Crystal, Symmetry, Functional, Result, experiment
alpha-CrO4Sr2, I4/mmm, "PBEsol+DMFT at 600 K, paramagnetic", "DMFT quasiparticle mass enhancement m*/m_b 3.48; DMFT electronic specific heat coefficient per formula unit 44.2 mJ/(mol K²); largest DMFT instantaneous on-site magnetic moment (z component) 2.31 μ_B; maximum persistent local moment μ_loc (one Cartesian component, paramagnetic DMFT) 1.82 μ_B; calculated paramagnetic-phase band gap from dynamical mean-field theory 0.0 eV", "CrO4Sr2 (I4/mmm): band gap = 0.3 eV (film, in-plane optical conductivity)"
MgO8Ti4, F-43m, "PBEsol+DMFT at 600 K, paramagnetic", DMFT quasiparticle mass enhancement m*/m_b 1.46; DMFT electronic specific heat coefficient per formula unit 28.6 mJ/(mol K²); instantaneous on-site magnetic moment m_inst (DMFT) 1.253 μ_B; long-time μ_loc (DMFT) 0.20 μ_B; calculated paramagnetic-phase band gap from dynamical mean-field theory 0.0 eV, -
N5Ti6, C2/m, "r2SCAN+DMFT at 600 K, paramagnetic", DMFT quasiparticle mass enhancement m*/m_b 1.17; DMFT electronic specific heat coefficient per formula unit 15.7 mJ/(mol K²); instantaneous on-site magnetic moment m_inst (DMFT) 1.469 μ_B; long-time μ_loc (DMFT) 0.08 μ_B; calculated paramagnetic-phase band gap from dynamical mean-field theory 0.0 eV, -
Hf4TiN4, I4/m, "r2SCAN+DMFT at 600 K, paramagnetic", DMFT quasiparticle mass enhancement m*/m_b 1.09; DMFT electronic specific heat coefficient per formula unit 12.0 mJ/(mol K²); instantaneous on-site magnetic moment m_inst (DMFT) 1.477 μ_B; long-time μ_loc (DMFT) 0.15 μ_B; calculated paramagnetic-phase band gap from dynamical mean-field theory 0.0 eV, -
N3SiTi4, P63/mmc, "PBEsol+DMFT at 600 K, paramagnetic", DMFT quasiparticle mass enhancement m*/m_b 1.17; DMFT electronic specific heat coefficient per formula unit 10.4 mJ/(mol K²); instantaneous on-site magnetic moment m_inst (DMFT) 1.544 μ_B; long-time μ_loc (DMFT) 0.10 μ_B; calculated paramagnetic-phase band gap from dynamical mean-field theory 0.0 eV, -
CrN3Sr3, P63/m, "PBEsol+DMFT at 600 K, paramagnetic", DMFT quasiparticle mass enhancement m*/m_b 1.08; DMFT electronic specific heat coefficient per formula unit 5.2 mJ/(mol K²); instantaneous on-site magnetic moment m_inst (DMFT) 1.66 μ_B; long-time μ_loc (DMFT) 0.13 μ_B; calculated paramagnetic-phase band gap from dynamical mean-field theory 0.0 eV, -
GaN2Ti3, P63/mmc, "r2SCAN+DMFT at 600 K, paramagnetic", DMFT quasiparticle mass enhancement m*/m_b 1.19; DMFT electronic specific heat coefficient per formula unit 13.0 mJ/(mol K²); instantaneous on-site magnetic moment m_inst (DMFT) 1.505 μ_B; long-time μ_loc (DMFT) 0.14 μ_B; calculated paramagnetic-phase band gap from dynamical mean-field theory 0.0 eV, -
MgTi5N6, C2/m, "r2SCAN+DMFT at 600 K, paramagnetic", DMFT quasiparticle mass enhancement m*/m_b 1.18; DMFT electronic specific heat coefficient per formula unit 11.5 mJ/(mol K²); instantaneous on-site magnetic moment m_inst (DMFT) 1.398 μ_B; long-time μ_loc (DMFT) 0.09 μ_B; calculated paramagnetic-phase band gap from dynamical mean-field theory 0.0 eV, -
Ba3O7Ru2, I4/mmm, "PBEsol+DMFT at 600 K, paramagnetic", DMFT quasiparticle mass enhancement m*/m_b 2.79; DMFT electronic specific heat coefficient per formula unit 72.0 mJ/(mol K²); instantaneous on-site magnetic moment m_inst (DMFT) 1.863 μ_B; long-time μ_loc (DMFT) 1.26 μ_B; calculated paramagnetic-phase band gap from dynamical mean-field theory 0.0 eV, -
ScTi3N4, Cmmm, "r2SCAN+DMFT at 600 K, paramagnetic", DMFT quasiparticle mass enhancement m*/m_b 1.18; DMFT electronic specific heat coefficient per formula unit 8.3 mJ/(mol K²); instantaneous on-site magnetic moment m_inst (DMFT) 1.409 μ_B; long-time μ_loc (DMFT) 0.09 μ_B; calculated paramagnetic-phase band gap from dynamical mean-field theory 0.0 eV, -
HfNTa, P4/nmm, "r2SCAN+DMFT at 600 K, paramagnetic", DMFT quasiparticle mass enhancement m*/m_b 1.04; DMFT electronic specific heat coefficient per formula unit 3.2 mJ/(mol K²); instantaneous on-site magnetic moment m_inst (DMFT) 1.649 μ_B; long-time μ_loc (DMFT) 0.10 μ_B; calculated paramagnetic-phase band gap from dynamical mean-field theory 0.0 eV, -
Ca4Ti4O11, P1, "PBEsol+DMFT at 600 K, paramagnetic", DMFT quasiparticle mass enhancement m*/m_b 1.61; DMFT electronic specific heat coefficient per formula unit 24.5 mJ/(mol K²); instantaneous on-site magnetic moment m_inst (DMFT) 1.359 μ_B; long-time μ_loc (DMFT) 0.42 μ_B; calculated paramagnetic-phase band gap from dynamical mean-field theory 0.0 eV, -